Computed values

HSE06 gives Fe4O3F5 (Cmcm, #63) (remark: not the ground state) a largest spin moment on one atom of 3.902 μB. optB88-vdW predicts that Cr2OSeBr2 (Pmm2) has a largest spin moment on one atom of 3.256 μB. SCAN gives BaCuB2O5 (C2) a largest spin moment on one atom of 0.685 μB. PBE+U predicts that BaCo2Bi2O8 (R-3) has a largest spin moment on one atom of 2.660 μB. PBE predicts that Mn4IrSi7 (I-4m2, #119) has a largest spin moment on one atom of 1.610 μB. PBEsol predicts that LiCr3O8 (Pnnm) (-1% uniaxial strain along [001]) (remark: not the ground state) has a largest spin moment on one atom of 2.081 μB, an energy relative to the unstrained cell of 0.571 meV/atom and a uniaxial stress, positive in tension of -1.695 GPa. PBE predicts that LuV2Fe10 (Immm, #71) has a largest spin moment on one atom of 2.370 μB. revPBE gives ordered MnZr0.5Ti0.5O3 (R3, #146) (+1.5% equibiaxial strain in (0001)) a largest spin moment on one atom of 4.235 μB. r2SCAN predicts that CrI2O7 (Cmcm, #63) has a largest spin moment on one atom of 2.220 μB. r2SCAN+rVV10 predicts that TmSb (F-43m, #216) has a largest spin moment on one atom of 1.675 μB and an energy relative to the rocksalt structure of 703.1 meV/atom. PBE predicts that Ca3Ni2Zn2Si4 (P-3m1, #164) has a largest spin moment on one atom of 0.000 μB. Experimentally, unstrained NaVO2 (C2/m) has an ordered moment of 0.98 μB (powder, for V). PBEsol gives O3-NaVO2 (+3% equibiaxial strain in (001)) (remark: not the ground state) a largest spin moment on one atom of 1.831 μB, an energy relative to the unstrained cell of 14.00 meV/atom and a mean in-plane stress, positive in tension of 7.121 GPa. PBE+U gives Ag4CrSnO6 (P6322, #182) a largest spin moment on one atom of 2.950 μB. Measurements on MnS (α, Fm-3m) find an ordered moment of 5 μB (for Mn, low temperature, neutron diffraction). PBE gives MnS (P63/mmc) a largest spin moment on one atom of 3.934 μB. PBE+U gives NaCo2BiO4 (P4/nmm) a largest spin moment on one atom of 2.620 μB. LDA predicts that ordered Ge0.5Si0.5CrTe3 (R3, #146) (shear strain of +2.25% between the [1-100] and [11-20] directions) has a largest spin moment on one atom of 3.164 μB.